Computed values

* Mo (space group Cccm): hybrid DFT (HSE06) volume 16 Å3/atom; vs expt.: Mo (Im-3m): volume 15.57 Å³/atom (diffraction)
* KMg2Cd2As3 (space group R-3m): hybrid DFT (HSE06) volume 26 Å3/atom